First-principles data

| compound | space group | system | functional | remark | result | lab value |
|---|---|---|---|---|---|---|
| NiAs-type SnIr | - | - | SOGGA | - | density of states within about 0.4 eV of the Fermi level 0.445 states/eV per atom | - |
| MnCsBr3 | P63/mmc | - | r2SCAN+rVV10 | not the ground state | energy of formation -1.82 eV per atom | - |
| Zn2RbCsSbP | P3m1 | superlattice with 1/1 periodicity | PBEsol | - | energy of formation -0.33 eV per atom | - |
| Sb2S2Te | - | 2D sheet, bilayer, parallel stacking, S over Sb | r2SCAN+rVV10 | - | theoretical smallest direct gap 1.174 eV | - |
| AuCoCaSiGe | Imm2 | superlattice with 1/1 periodicity | HSEsol | doubtful | volume 17.7 Å³ per atom | - |
| Al2ZnAg2Cu2Mn | P4/mmm | superlattice with 2/2 periodicity | r2SCAN | doubtful: it includes the strain energy of another functional's geometry | energy of formation -0.10 eV per atom | - |
| ZrSc2O | P63/mmc | - | HSE06 | - | density of states within about 0.4 eV of the Fermi level 0.658 states/eV per atom | - |
| In2Al2CuNiCo2 | Pmm2 | superlattice with 1/1 periodicity | HSE06 | - | density of states within about 0.4 eV of the Fermi level 0.232 states/eV per atom; spin polarisation near the Fermi level -24.43 %; largest spin moment on one atom 1.594 μB | - |
| FeTa3 | Cmcm | - | HSE06 | - | volume 16.1 Å³ per atom | - |
| RuFeTa6 | C2/m | superlattice with 2/2 periodicity | r2SCAN | - | density 15.77 g/cm³; mean distance to the nearest neighbour 2.737 Å; lattice constant a 9.013 Å; lattice constant b 6.434 Å; lattice constant c 9.028 Å; β of the conventional cell 90.01 ° | - |
| NbSeS | P-3m1 | superlattice with 4/4 periodicity | GFN1-xTB (tight binding) | doubtful: it relaxed to a cell whose proportions differ from the given one's by over 8% | density of states within about 0.4 eV of the Fermi level 0.997 states/eV per atom | - |
| Bi2PbSnO4Cl2 | Amm2 | - | LAK | - | volume 20.2 Å³ per atom | - |
| CoNb2 | I4/mcm | - | PBEsol | - | energy of formation -0.19 eV per atom | - |
| Ni2PtMn | I-4m2 | - | SevenNet-0 (machine-learned potential) | not the ground state | shear modulus (Hill average) 34.43 GPa; Young's modulus (Hill average) 94.81 GPa; elastic constant C11 156.8 GPa; elastic constant C12 103.5 GPa; elastic constant C13 117.6 GPa; elastic constant C33 170.5 GPa | - |
| Ga4TeSeS2 | P3m1 | superlattice with 3/3 periodicity | LDA | doubtful: it includes the strain energy of another functional's geometry | energy of formation -0.52 eV per atom | - |
| ZnAuPtPd | P4/mmm | superlattice with 1/1 periodicity | HSE06 | - | volume 15.4 Å³ per atom | - |
| InZnAsSe | R3m | - | HSE06 | - | density 5.333 g/cm³; mean distance to the nearest neighbour 2.508 Å; lattice constant a 4.201 Å; lattice constant c 20.41 Å; mean distance from Se to its 4 nearest neighbours 2.583 Å | - |
| MgY3C | Pm-3m | - | HSE06 | - | theoretical band gap 0.00 eV | - |
| CuNi3Ca2Si2 | P3m1 | - | SevenNet-0 (machine-learned potential) | - | elastic constant C44 15.85 GPa; Poisson's ratio (Hill average) 0.302; longitudinal speed of sound in a polycrystal 4.764 km/s; transverse speed of sound in a polycrystal 2.535 km/s; elastic Debye temperature 325.9 K | - |
| ordered RhAl0.5In0.5 | Fm-3m | superlattice with 1/1 periodicity | r2SCAN | - | volume 15.0 Å³ per atom | - |
| CdTiO3 | R3c | - | r2SCAN | - | volume 11.3 Å³ per atom | CdTiO3 (Pna21): volume 11.03 Å³/atom (diffraction) |
| NiFeZrHf | Amm2 | - | optB86b-vdW | - | density of states within about 0.4 eV of the Fermi level 0.917 states/eV per atom | - |
| φ-In2Ag | - | - | PET-MAD-S 1.6 (machine-learned potential) | - | volume 22.5 Å³ per atom | volume 22.17 Å³/atom (diffraction) |
| Zn5CdSe3S3 | R3 | superlattice with 2/2 periodicity | PBEsol | - | mean electron mass 0.12 electron masses | - |